First-principles data

When Rh2Si (Pnma) is calculated with r²SCAN+rVV10, the volume is 13.0 Å³/atom.

We ran r²SCAN on Pd6AgHg5 (P2/m) and found that its volume is 17.2 Å³/atom.

We ran r²SCAN+rVV10 on NdBi3S6 (P21/m) and found that its volume is 25.6 Å³/atom.

When LiZn2InTe4 (I-42m) is calculated with r²SCAN+rVV10, the volume is 30.1 Å³/atom.

When LiMg6 (R-3) is calculated with r²SCAN, the volume is 21.9 Å³/atom.

We ran r²SCAN on MgAgIn2 (I4/mmm) and found that its volume is 21.6 Å³/atom.

We ran r²SCAN on Sc3Ni3Zn (Cmcm) and found that its volume is 15.9 Å³/atom.

We ran r²SCAN on PoO2 (Fm-3m) and found that its volume is 13.5 Å³/atom. When PoO2 (Fm-3m) is measured, the volume is 14.93 Å³/atom (diffraction).

We ran r²SCAN on Ti6Ga2N (P4/mmm) and found that its volume is 14.8 Å³/atom.

When CaCu6In6 (Immm) is calculated with r²SCAN, the volume is 17.5 Å³/atom.

When Rb2TeO3 (C2/m) is calculated with r²SCAN, the volume is 23.4 Å³/atom. In the lab, it shows a volume of 22.73 Å³/atom (diffraction).

We ran r²SCAN on CsCl-type MnNi and found that its volume is 12.5 Å³/atom. Experiment gives it a volume of 13.23 Å³/atom (diffraction).

We ran r²SCAN+rVV10 on InSn2Te3 (P-3m1) and found that its volume is 30.9 Å³/atom.

We ran r²SCAN on Ni4Rh (I4/m) and found that its volume is 11.3 Å³/atom.

We ran r²SCAN0 on pyrochlore Y2Hf2O7 (Fd-3m) and found that its volume is 12.8 Å³/atom.

We ran r²SCANh on LaPaTe4 (R-3m) and found that its volume is 35.0 Å³/atom.

We ran r²SCAN+rVV10 on In2SbAs (I-42d) and found that its volume is 31.2 Å³/atom.

When MgHfN2 (I4_1/amd) is calculated with rev-vdW-DF2, the volume is 11.2 Å³/atom.

When Cr4SnS8 (F-43m) is calculated with r²SCAN+U, the volume is 20.2 Å³/atom.

We ran r²SCAN on FeGa2Al6 (P-1) and found that its volume is 15.5 Å³/atom.

We ran r²SCAN on gamma-MgAgSb and found that its volume is 23.0 Å³/atom. Experiment gives MgAgSb (I-4c2) a volume of 22.27 Å³/atom (diffraction).

When Cr2SiO4 (Fddd) is calculated with r²SCAN+U, the volume is 11.0 Å³/atom. In the lab, Cr2SiO4 (Fddd) shows a volume of 10.89 Å³/atom (diffraction).

When Hg3CdTe4 (P-43m) is calculated with HSEsol, the volume is 34.0 Å³/atom.

When Er3Ni2Ga4 (C2/m) is calculated with r²SCAN, the volume is 18.1 Å³/atom.